MACE-MPA-0 (machine-learned potential) gives YTaW4 (F-43m, #216) a formation energy from the elements of 0.10 eV atom⁻¹. SCAN predicts that the (111) face of LuIn3 (Pm-3m, #221) (thickness t = 10.4 Å) has an E_vac − EF of 4.15 eV. MACE-MPA-0 (machine-learned potential) predicts that the (110) face of Hf2CN (P4/mmm, #123) (thickness t = 6.9 Å) has a surface energy σ of 1.77 J/m². DFT (PBE) predicts that CsSn2Cl5 (I4/mcm, #140) has a volume of 33.1 A^3/atom. In the lab, it shows a volume of 30.91 Å³/atom (diffraction). DFT (PBE) gives Cr12CdHgGe2 (Fm-3) (remark: doubtful: it includes the strain energy of another functional's geometry) an excess enthalpy over a mechanical mixture of Pm-3 Cr6CdGe and Pm-3 Cr6HgGe of -0.265 meV atom⁻¹. DFT (PBE) gives the (100) surface of AlB2N3 (Imm2) (8.2 Å film) an electron affinity χ of 3.22 eV. DFT (PBEsol) predicts that the (010) face of Hf3SiO8 (Cmmm, #65) (thickness t = 9.9 Å) has an electron affinity χ of 4.94 eV. DFT (PBEsol) gives a neutral N monovacancy in MoN (P63/mmc, #194) (32-atom host supercell) a density of electronic states g(E) within roughly 0.4 eV on either side of the Fermi level of 0.420 states/eV per atom.